Simulation summary

Compound; Symmetry; System; Theory; Result; experimental value
trigonal Ga3PAsSb; P3m1; +2% uniaxial strain parallel to [0001]; r2SCAN; "lattice constant a 4.056 Å; lattice constant c 40.73 Å; density 5.000 g/cm³; mean distance to the nearest neighbour 2.459 Å; shortest distance from Ga to its first shell of neighbours 2.376 Å; longest distance from Ga to its first shell of neighbours 2.689 Å"; -
Sn2HfF8; C2/m; -; rev-vdW-DF2; "lattice constant a 10.22 Å; lattice constant b 7.622 Å; density 5.034 g/cm³; mean distance to the nearest neighbour 2.069 Å; β of the conventional cell 108.0 °; shortest distance from Hf to its first shell of neighbours 1.996 Å"; -
CoNi3Al4; Pmmm; -; r2SCAN; "lattice constant a 2.818 Å; lattice constant b 4.056 Å; lattice constant c 8.120 Å; density 6.136 g/cm³; mean distance to the nearest neighbour 2.460 Å; shortest distance from Al to its first shell of neighbours 2.453 Å"; -
tetragonal V7Pd; I4/mmm; -; r2SCAN; "lattice constant a 4.229 Å; lattice constant c 11.98 Å; density 7.173 g/cm³; mean distance to the nearest neighbour 2.551 Å"; -
orthorhombic VPd5; Cmmm; -2.4% biaxial strain parallel to (100); r2SCAN; "lattice constant a 4.006 Å; lattice constant b 11.38 Å; lattice constant c 3.806 Å; density 11.16 g/cm³; mean distance to the nearest neighbour 2.654 Å; shortest distance from V to its first shell of neighbours 2.653 Å"; -
rhombohedral NbP6O12; R-3; -; r²SCAN+D3(BJ); "lattice constant a 10.14 Å; lattice constant c 9.190 Å; density 2.867 g/cm³; mean distance to the nearest neighbour 1.633 Å; shortest distance from P to its first shell of neighbours 1.594 Å; longest distance from P to its first shell of neighbours 1.652 Å"; -
trigonal InAl5P2As4; P3m1; -0.5% biaxial strain parallel to (0001); HSE06; "lattice constant a 3.990 Å; lattice constant c 19.74 Å; density 3.730 g/cm³; mean distance to the nearest neighbour 2.426 Å; shortest distance from Al to its first shell of neighbours 2.371 Å; longest distance from Al to its first shell of neighbours 2.456 Å"; -
orthorhombic CrCu3; Pmmn; -2% biaxial strain parallel to (001); PBEsol; "lattice constant a 4.106 Å; lattice constant b 5.131 Å; lattice constant c 4.508 Å; density 8.485 g/cm³; mean distance to the nearest neighbour 2.516 Å; shortest distance from Cu to its first shell of neighbours 2.505 Å"; -
rhombohedral CrV2MoO6; R3; -2.4% biaxial strain parallel to (0001); PBEsol; "lattice constant a 4.621 Å; lattice constant c 15.14 Å; density 6.153 g/cm³; mean distance to the nearest neighbour 1.938 Å; shortest distance from Cr to its first shell of neighbours 1.921 Å; longest distance from Cr to its first shell of neighbours 1.979 Å"; -
triclinic BaSrY2O5; P-1; -1.5% biaxial strain parallel to (001); r2SCAN; "lattice constant a 6.374 Å; lattice constant b 6.426 Å; lattice constant c 8.233 Å; density 5.418 g/cm³; mean distance to the nearest neighbour 2.308 Å; shortest distance from Y to its first shell of neighbours 2.202 Å"; -
Y4Ir3Au; P4/mmm; at 6 GPa; r2SCAN; "lattice constant a 3.348 Å; lattice constant c 14.15 Å; density 11.82 g/cm³; mean distance to the nearest neighbour 2.927 Å; shortest distance from Y to its first shell of neighbours 2.899 Å; longest distance from Y to its first shell of neighbours 3.428 Å"; -
monoclinic Ti6NbAl5; P2/m; -; r2SCAN; "lattice constant a 4.748 Å; lattice constant b 5.938 Å; lattice constant c 6.994 Å; density 4.367 g/cm³; mean distance to the nearest neighbour 2.778 Å; β of the conventional cell 96.66 °"; -
trigonal HfNbPtS6; P3m1; -3% biaxial strain parallel to (0001); r²SCAN+D3(BJ); "lattice constant a 3.408 Å; lattice constant c 17.32 Å; density 6.281 g/cm³; mean distance to the nearest neighbour 2.443 Å; shortest distance from Nb to its first shell of neighbours 2.478 Å; longest distance from Nb to its first shell of neighbours 2.479 Å"; -
triclinic C10H14MgN4O8; P-1; under 1 GPa pressure; HSE06+D3; "lattice constant a 5.166 Å; lattice constant b 7.053 Å; lattice constant c 9.495 Å; density 1.745 g/cm³; mean distance to the nearest neighbour 1.140 Å; shortest distance from N to its first shell of neighbours 1.311 Å"; -
hexagonal Mn3Si (trimanganese silicide); P63/mmc; parallel spin alignment; PBEsol; "lattice constant a 4.995 Å; lattice constant c 4.042 Å; density 7.335 g/cm³; mean distance to the nearest neighbour 2.470 Å"; Mn3Si (Fm-3m): density = 6.72 g/cm³
C10H10O4S2; P-1; at 8 GPa; HSE06+D3; "lattice constant a 4.895 Å; lattice constant b 6.390 Å; lattice constant c 6.800 Å; density 2.117 g/cm³; mean distance to the nearest neighbour 1.169 Å; shortest distance from H to its first shell of neighbours 1.028 Å"; C10H10O4S2 (P-1): a = 5.563, b = 6.931, c = 7.617 Å (single crystal, 296 K, single-crystal X-ray diffraction, on the paper's own axes)